Crystal, Symmetry, Case, measured, Functional, Remark, Result
tetragonal BaCu2P2, P4/nmm, -, -, r2SCAN meta-GGA, without LO-TO splitting, ω_max(Γ) 276 cm^-1
Zn8Se3Te5, P3m1, -, -, PET-OMAD-S (machine-learned potential), -, bulk modulus B_0 53 GPa
rhombohedral PbSi7, R3, -, -, MS-PBEl, -, "near-Fermi-level density of states (DOS, window half-width ≈ 0.2 eV) 0.112 states/eV per atom"
orthorhombic CaCu2O3, Pmmn, -, -, HISS, -, calculated VBM–CBM gap 0.00 eV
tetragonal Ga3B4P7, I-4m2, -, -, HLE16, -, m_e* 0.41 m₀
orthorhombic W2TiCr3, Amm2, -, -, MACE-MPA-0 (machine-learned potential), -, minimum optical phonon frequency ω_min at the Γ point (imaginary modes negative) 120.0 cm^-1
triclinic Zn2Ge2P2SbAs, P1, -, -, PET-OMat-S (machine-learned potential), -, bulk modulus B_0 60 GPa
rhombohedral RaSrBr4, R-3m, -, -, SG4, -, calculated VBM–CBM gap 4.09 eV
tetragonal ordered Cd0.6Zn0.4S, I-4m2, -, -, PET-OMAD-S (machine-learned potential), -, average lattice thermal conductivity at 300 K 11.25 W/(m·K); 300 K lattice thermal conductivity (LTC) transverse to the c axis 12.68 W/(m·K); direction-averaged lattice contribution to the thermal conductivity at 300 K with every element isotopically pure 11.81 W/(m·K)
tetragonal Ti2Se, P4/nmm, -, Ti2Se (Pnnm): volume = 16.46 Å³/atom (diffraction), vdW-DF3-opt1, -, volume 17.4 Å3/atom
orthorhombic indium monosulfide (InS), Pnnm, "biaxial ε_∥ = +0.5%, (100) plane", unstrained InS (Pnnm): volume = 23.29 Å³/atom (diffraction), r2SCAN meta-GGA, -, volume 24.8 Å3/atom
beta′-molybdenum trioxide, -, "biaxial ε_∥ = -2%, (001) plane", "unstrained MoO3 (Pnma): electronic permittivity = 5 (300 K, average over directions), refractive index = 2.3", GGA-PBEsol, -, minimum optical phonon frequency ω_min at the Γ point (imaginary modes negative) 35.67 cm^-1; direction-averaged optical dielectric constant 6.358; polarization-averaged long-wavelength refractive index 2.522
rhombohedral aluminum nitride (AlN), R3m, uniaxial strain ε = -1.6% along [0001], "AlN (F-43m): smallest direct gap = 5.93 eV (film, spectroscopic ellipsometry)", HSE06 hybrid DFT, -, calculated E_g (direct) 5.597 eV
SrPt3Al2, P6/mmm, -, -, HISS, -, calculated VBM–CBM gap 0.00 eV
trigonal LiLuAg2P2, P-3m1, -, -, GGA-PBEsol, doubtful: the gap is so narrow that the bands may be crossed or inverted, calculated E_g (direct) 0.400 eV
tetragonal ordered Mg0.2Cd0.8O, I-4, uniaxial strain ε = -2.25% along [001], -, GGA-PBEsol, -, E_strain 0.621 meV/atom; uniaxial stress (tension positive) -0.538 GPa
orthorhombic B2PSb, Pmc21, -, -, PET-OMat-S (machine-learned potential), -, volume 14.8 Å3/atom
Sc4Ti2MgZnN2, I4/mmm, -, -, r2SCAN+D3(BJ), -, calculated VBM–CBM gap 0.00 eV
tetragonal Sr4Sb2O, I4mm, -, -, r2SCAN meta-GGA, -, volume 30.7 Å3/atom
rhombohedral ordered Sc0.5In0.5N, R-3m, at 9 GPa, -, mTASK, -, calculated VBM–CBM gap 2.94 eV
cubic cobalt aluminide (CoAl), P213, -, -, r2SCAN meta-GGA, -, volume 11.8 Å3/atom
BaLaZn2In2, P-3m1, -, -, MACE-MPA-0 (machine-learned potential), -, volume 29.0 Å3/atom
Hf2Cr3Mn, R-3m, -, -, GGA-PBEsol, -, elastic constant C33 319.9 GPa; elastic constant C44 74.60 GPa; Poisson's ratio (Voigt–Reuss–Hill average) 0.341; longitudinal wave speed c_L in a polycrystal 5.298 km/s; v_t (polycrystal) 2.605 km/s; Debye temperature from elastic wave velocities 360.3 K
monoclinic BaSr2CaSe4, P2/m, uniaxial strain ε = -2% along [100], -, HSE06 hybrid DFT, -, cell parameter a 7.552 angstrom; unit-cell parameter b 4.471 angstrom; length of lattice vector c 7.757 angstrom; calculated density 4.492 g/cc; average nearest-neighbor distance 3.094 angstrom; shortest center-to-vertex distance in the Sr coordination polyhedron 3.065 angstrom